Computed values

Crystal; Symmetry; experiment; Method; Result
CuInAl4O8; F-43m; -; PBEsol; "Hill shear modulus 55.92 GPa; VRH Young's modulus 152.7 GPa; elastic stiffness constant C11 261.7 GPa; elastic stiffness constant C12 153.1 GPa; elastic stiffness constant C44 57.00 GPa; ν (Hill average) 0.365"
zircon-type yttrium vanadate; -; Young's modulus 133 GPa, C11 244.5 GPa (zircon, 300 K, ultrasonic), C12 48.9 GPa, C13 81.2 GPa, C33 313.7 GPa (zircon, 300 K, ultrasonic); r2SCAN; "Hill shear modulus 53.34 GPa; VRH Young's modulus 142.1 GPa; elastic stiffness constant C11 254.9 GPa; elastic stiffness constant C12 50.88 GPa; elastic stiffness constant C13 88.97 GPa; elastic stiffness constant C33 319.2 GPa"
orthorhombic germanium oxide; Pna21, orthorhombic; "GeO2 (amorphous): longitudinal speed of sound 3.61 km/s (290 K); GeO2 (amorphous, vitreous): shear modulus 18.1 GPa (298 K), Young's modulus 43.3 GPa (298 K), Poisson's ratio 0.197 (298 K); GeO2 (rutile, P42/mnm): transverse speed of sound 4.9 km/s (298 K)"; PBEsol; "Hill shear modulus 19.51 GPa; VRH Young's modulus 44.17 GPa; ν (Hill average) 0.132; longitudinal sound speed in the polycrystalline material 3.517 km/s; polycrystalline transverse sound velocity 2.290 km/s"
orthorhombic Be2Cd2SeTe3; Amm2, orthorhombic; -; PET-MAD-S 1.6 (machine-learned potential); "Hill shear modulus 22.98 GPa; VRH Young's modulus 59.74 GPa; ν (Hill average) 0.300; longitudinal sound speed in the polycrystalline material 3.844 km/s; polycrystalline transverse sound velocity 2.056 km/s; Debye temperature derived from elastic moduli 228.2 K"
rhombohedral Cd3Mg2S4Se; R3m, rhombohedral; -; MACE-MPA-0 (machine-learned potential); "Hill shear modulus 14.88 GPa; VRH Young's modulus 40.59 GPa; elastic stiffness constant C11 75.78 GPa; elastic stiffness constant C12 39.38 GPa; elastic stiffness constant C13 33.80 GPa; elastic stiffness constant C33 82.95 GPa"
hexagonal Zr3Pt2LiZn3; P-62m, hexagonal; -; PET-OMAD-S (machine-learned potential); "Hill shear modulus 50.86 GPa; VRH Young's modulus 133.1 GPa; elastic stiffness constant C11 171.0 GPa; elastic stiffness constant C12 86.72 GPa; elastic stiffness constant C13 93.20 GPa; elastic stiffness constant C33 154.0 GPa"
AgCd2GaTe4; I-42m; -; PET-OMat-S (machine-learned potential); "Hill shear modulus 14.58 GPa; VRH Young's modulus 38.65 GPa; elastic stiffness constant C11 49.38 GPa; elastic stiffness constant C12 31.35 GPa; elastic stiffness constant C13 30.94 GPa; elastic stiffness constant C33 47.04 GPa"
rhombohedral Ga2AlBN4; R3m, rhombohedral; -; PET-OMAD-S (machine-learned potential); "Hill shear modulus 87.69 GPa; VRH Young's modulus 231.0 GPa; elastic stiffness constant C11 307.5 GPa; elastic stiffness constant C12 196.9 GPa; elastic stiffness constant C13 99.00 GPa; elastic stiffness constant C33 501.1 GPa"